Simulation summary

Formula & Space group & Case & Theory & Remark & Result & measured \\
\hline
Ni5ZrSc4(110) surface & No. 123 & slab thickness = 8.8 Å & r2SCAN meta-GGA & - & work function 3.53 eV & - \\
Ga5P2AsSb2 & No. 5 & - & HSE06 hybrid DFT & - & calculated widest gap near the Fermi level 0.936 eV; calculated gap between filled and empty levels 0.936 eV & - \\
Tl2CuAgCl6(100) surface & No. 139 & slab thickness = 13.7 Å & r2SCAN meta-GGA & doubtful & work function 6.47 eV & - \\
CuNi4Zr & No. 216 & V_Ni⁰, 24 atoms/cell & GGA-PBEsol & - & density of states within about 0.4 eV of the Fermi level 0.798 states/eV per atom & - \\
Hf3Pt2PdZnIn2 & - & (010) film, about 13 Å thick ({10-10} on the underlying hexagonal axes), with Cd for the outermost In & HSE06 hybrid DFT & - & calculated band gap 0.00 eV & - \\
Ga2Cu2InMg7 & No. 23 & closely spaced impurity pair & r2SCAN+rVV10 & - & density of states within about 0.4 eV of the Fermi level 0.346 states/eV per atom & - \\
AgRhMg5 & No. 123 & V_Mg⁰ (11-fold site), 28 atoms/cell & mBEEF & - & density of states within about 0.4 eV of the Fermi level 0.387 states/eV per atom & - \\
RbScTe2 & P63/mmc & - & GAM & doubtful: it includes the strain energy of another functional's geometry & formation energy -0.87 eV per atom & - \\
In3Y6O2(101) surface & No. 139 & slab thickness = 13.7 Å & HSE06 hybrid DFT & - & calculated band gap 0.00 eV & - \\
pyrochlore gadolinium titanate & - & - & GGA-PBEsol & - & largest spin moment on one atom 6.827 μB & ordered moment = 6.7 μB (for Gd, give or take 0.1, the largest, on the ordered three quarters of sites, at 0.03 K, by neutron diffraction, on a powder) \\
Sn2Ni3Zr2 & No. 160 & V_Sn⁰ (7-fold site), 28 atoms/cell & r2SCAN meta-GGA & - & density of states within about 0.4 eV of the Fermi level 0.468 states/eV per atom & - \\
AlV3Nb2 & No. 166 & - & RPA@r2SCAN & - & formation energy -0.12 eV per atom & - \\
CaCo2P2 & P3221 & - & r2SCAN meta-GGA & - & lattice constant a 6.315 Å; lattice constant c 6.537 Å & - \\
Zr2Sn3S5Se5 & P3m1 & Br substituting for Se (site 5 of 5), 1 in 15 & DFT-LDA & doubtful & net spin moment of the cell 0.000 μB; largest spin moment on one atom 0.000 μB & - \\
bismuth dioxide (BiO2) & No. 15 & (001) face, slab thickness = 14.6 Å & DFT-LDA & - & work function 6.75 eV & - \\
Al2Ga5P3Sb4 & No. 8 & - & HSEsol & - & calculated gap between filled and empty levels 0.167 eV & - \\